evGW@r²SCAN gives CsH2I [Pmmn] ((001) plane strained biaxially by +2.4%) a calculated smallest direct gap of 7.951 eV.
LMBJ predicts that arsenic trifluoride [Pna21] (at 4.5 GPa) has a calculated smallest direct gap of 6.797 eV.
LDA gives calcium oxide (under +3.6% shear between [110] and [001]) a calculated smallest direct gap of 3.701 eV. As measured, unstrained CaO (NaCl type, Fm-3m) has a smallest direct gap of 6.88 eV (single crystal, 2 K, direct gap at X point).
HSE06 predicts that K4GaBr5 [I4] (+3% equibiaxial strain in (001), other strain components zero) has a calculated smallest direct gap of 4.493 eV.
LAK predicts that černýite (copper cadmium tin sulfide) (uniaxial ε_[001] = +2.4%, ε_⊥ = 0) has a calculated smallest direct gap of 0.490 eV. When unstrained Cu2CdSnS4 (I-42m) is measured, the optical gap is 1.37 eV.
HSE12s gives rutile-type zirconia ((001) plane strained biaxially by +2%) a calculated smallest direct gap of 5.447 eV. In the lab, unstrained ZrO2 (monoclinic, P21/c) shows a smallest direct gap of 5.3 eV (electron energy loss spectroscopy).
PBEsol predicts that SrB2Se4 [Cccm] (cell parameters taken from SrB2S4) has a calculated smallest direct gap of 1.262 eV.
r²SCAN predicts that MoSnS4 [I-4] (cell parameters taken from HfSnS4) has a calculated smallest direct gap of 0.319 eV.
MS0 gives Sn3GeSe4 [Cm] a calculated smallest direct gap of 1.085 eV.
PBEsol predicts that Ta2O5 [Pbam] has a calculated smallest direct gap of 3.021 eV. As measured, Ta2O5 (Amm2) has a band gap of 4.0 eV (powder, diffuse reflectance).
PBEsol+D3(BJ) predicts that lithium peroxide [P42/mnm] ((001) plane strained biaxially by -1%) (remark: doubtful: it relaxed to a cell whose proportions differ from the given one's by over 8%) has a calculated smallest direct gap of 3.256 eV. Experiment gives unstrained LiO (P63/mmc) an optical gap of 3.0 eV (powder, 295 K, UV/Vis diffuse reflectance).
LDA predicts that InSbSe3 [Cmc21] (+3% uniaxial strain along [100], other dimensions held) (remark: doubtful: the gap is so narrow that the bands may be crossed or inverted) has a calculated smallest direct gap of 0.778 eV. As measured, unstrained InSbSe3 (Pnma) has a band gap of 0.92 eV (optical measurement).
TASK predicts that Pb5SeTe4 [C2/m] (+3% equibiaxial strain in (010), other strain components zero) has a calculated smallest direct gap of 1.746 eV.
r²SCAN+D3(BJ) predicts that HfZr3Se6Te2 [P3m1] ((0001) plane strained biaxially by +1.5%) (remark: doubtful: the gap is so narrow that the bands may be crossed or inverted) has a calculated smallest direct gap of 0.477 eV.
PBEsol gives scheelite-type zirconium germanate ((001) plane strained biaxially by +3%) a calculated smallest direct gap of 3.501 eV.
DD-RSH-CAM predicts that BaSrAsI [R3m] ((11-20) plane strained biaxially by +0.8%) has a calculated smallest direct gap of 2.585 eV.
mBJ predicts that monoclinic KO3Cl [P21/m] has a calculated smallest direct gap of 7.702 eV. Measurements on KO3Cl (P21/m) find a band gap of 8.0 eV (reflection and photoemission yield spectra).
HSE06 predicts that BaZnAsH [P4/nmm] has a calculated smallest direct gap of 0.959 eV, a hole mass (harmonic mean over directions) of 0.678 m_e, a shear modulus (Hill average) of 28.43 GPa, a Young's modulus (Hill average) of 70.25 GPa, an elastic constant C11 of 101.6 GPa and an elastic constant C12 of 18.04 GPa.
vdW-DF-cx predicts that Hf2SnS2Se4 [P3m1] (-2% [11-20] uniaxial strain) (remark: doubtful: the gap is so narrow that the bands may be crossed or inverted) has a calculated smallest direct gap of 1.119 eV.
HSE06 predicts that FrRbTiCl6 [F-43m] has a calculated smallest direct gap of 3.682 eV, a shear modulus (Hill average) of 4.68 GPa, a Young's modulus (Hill average) of 12.06 GPa, an elastic constant C11 of 14.67 GPa, an elastic constant C12 of 6.88 GPa and an elastic constant C44 of 5.30 GPa.
Hartree-Fock predicts that In2Al3PAs4 [I-4m2] (+3.6% shear strain between [001] and [100]) has a calculated smallest direct gap of 7.297 eV.
HSE06+D3 gives C2INO [P-1] (at 2 GPa) a calculated smallest direct gap of 2.769 eV.
rVV10 gives Cu2TiCl6 [R3] (cell parameters taken from Cu2SnCl6) a calculated smallest direct gap of 0.882 eV.
B1WC gives CdHgSe2 [R3m] a calculated smallest direct gap of 0.333 eV.
CAM-B3LYP gives Mg2STe [P3m1] (+2.25% biaxial strain in the (0001) plane) a calculated smallest direct gap of 5.133 eV, an energy relative to the unstrained cell of 7.280 meV/atom and a mean in-plane stress, positive in tension of 1.830 GPa.
DD-RSH-CAM gives Na3ClBr2 [P-3m1] (at 0.5 GPa) a calculated smallest direct gap of 7.494 eV.
LAK gives Hg4Zn2S3Se3 [P3m1] ((0001) plane strained biaxially by -0.75%) (remark: doubtful: the gap is so narrow that the bands may be crossed or inverted) a calculated smallest direct gap of 0.065 eV.
HSE06 gives ZnInAsSe [R3m] ((0001) plane strained biaxially by -0.5%) a calculated smallest direct gap of 0.973 eV, an energy relative to the unstrained cell of 0.593 meV/atom and a mean in-plane stress, positive in tension of -0.611 GPa.
HSE06 predicts that BaLaCuS2Se [Cmcm] has a calculated smallest direct gap of 2.333 eV.
r²SCAN+rVV10 gives Cu2CdSnTe4 [I-42m] a calculated smallest direct gap of 0.189 eV.
RS-DDH+SOC predicts that Ag2ScF5 [Immm] (at 6 GPa) has a calculated smallest direct gap of 5.168 eV.
sX-LDA predicts that KSrI3 [Cmcm] (at 8 GPa) has a calculated smallest direct gap of 3.852 eV.